Si: the Si(001) surface with 1 B, 1 Ge and 1 Si added, structure 4bb9f8; PBEsol; energy from the start: -0.06 eV
HfO2: monoclinic HfO2 with 1 O and 2 Ta added, and 2 Hf removed, in charge state +1, structure 8c9865; PBEsol; energy from the start: 0.00 eV
LaCuS$_2$ (space group P2$_1$/c); HSE06; calculated least direct gap: 2.20 eV
HfV$_2$Ga$_4$ (space group I4/mmm); r2SCAN; calculated band gap: 0.00 eV; vs measured: band gap = 0 eV (a metal, no gap)
NbSiAs (space group Cmcm); PBE; energy of formation: -0.42 eV/atom
KPmF$_4$ (space group P4/mmm); PET-OMat corrected by r2SCAN, by classical dynamics; log ionic conductivity of F (or its upper limit) at 800 K in the perfect crystal: -1.94 log₁₀ of S/cm
VCr$_3$B$_4$ (space group Cm); r2SCAN; energy of formation: -0.54 eV/atom
0.5 µm of InP, doped to 1e16 cm⁻³; diode avalanche simulation with ionisation coefficients from HSE06-matched PBE bands and PBE phonons; breakdown voltage: 26.3 V
potassium hexafluorogermanate (space group P6$_3$mc); r2SCAN+U, at the ground state's structure; estimated depth of Eu²⁺'s 5d level below the conduction band: -0.06 eV
Rh$_4$Hg$_2$B$_3$ (space group Pmm2); r2SCAN+rVV10; volume: 13.0 Å³/atom
LaNiGa (space group Pnma); r2SCAN; energy of formation: -0.57 eV/atom
RbHf$_2$N$_3$ (space group P-3m1); r2SCAN+rVV10; density: 9.37 g/cm³; cohesive energy: 6.40 eV/atom